First-principles data

formula  symmetry  case  functional  remark  result  experiment
Ag1 Cu1 Ru1  P3m1, no. 156  -  PBEsol  -  ΔE_f 0.3 eV/atom  -
ZnTe  F-43m  -3.6% biaxial strain in the (001) plane  Stillinger-Weber (force field)  -  V/N 28 Å3/atom  unstrained ZnTe (F-43m): volume 28.22 Å³/atom (diffraction)
4H hexagonal metallic silver  -  -  PBE+rVV10L  -  V/N 17 Å3/atom  volume 18.04 Å³/atom (diffraction)
Ge1 Mo1 W1  I-4m2, no. 119  -  PBE  -  DOS within ~0.2 eV of E_F 0.728 states/eV per atom  -
hcp Hf  P63/mmc  +6.75% shear strain between [1-100] and [11-20]  PBE  -  softest optical mode frequency at q = 0 (negative if unstable) 78.33 cm^-1  -
B1 scandium monoselenide  -  -  PBEsol  without LO-TO splitting  highest-frequency Γ mode without LO–TO splitting 246 cm^-1  -
Ge1 Si1  R-3m, no. 166  -  PBEsol  -  Hill shear modulus 56.38 GPa; Young's modulus (Voigt–Reuss–Hill average) 137.4 GPa; C11 164.6 GPa; C12 44.73 GPa; C13 35.23 GPa  -
KInSe2  I4/mcm  -  HSE06  -  theoretical lowest direct band-gap energy E_dir 2.639 eV  KInSe2 (C2/c): optical gap 2.71 eV (at an unstated temperature, from a Tauc plot of absorption, on a film)
Al2 As1 In1 P2  I-4m2, no. 119  -  GFN1-xTB (tight binding)  -  Hill shear modulus 26.88 GPa; Young's modulus (Voigt–Reuss–Hill average) 71.30 GPa; C11 109.7 GPa; C12 44.29 GPa; C13 57.63 GPa; C33 80.76 GPa  -
purple plague (gold dialuminide)  Fm-3m, no. 225  -  PBE+SOC  -  DOS within ~0.2 eV of E_F 0.284 states/eV per atom; average Fermi velocity 10.27 10⁵ m/s  -
RhO2  P42/mnm  -1.5% biaxial strain in the (110) plane  PBEsol  -  bulk resistivity at room temperature 10 micro-ohm cm  RhO2 (P42/mnm): resistivity 80 μΩ cm (film, 295 K)
delafossite copper indium oxide  -  -  PET-OMAD-S (machine-learned potential)  -  directionally averaged lattice thermal conductivity κ_L at room temperature 15.54 W/m-K; κ_lat ⊥ c at room temperature 12.52 W/m-K; κ_L along the c axis at room temperature 21.58 W/m-K; average κ_L at room temperature (isotopically pure) 15.79 W/m-K  -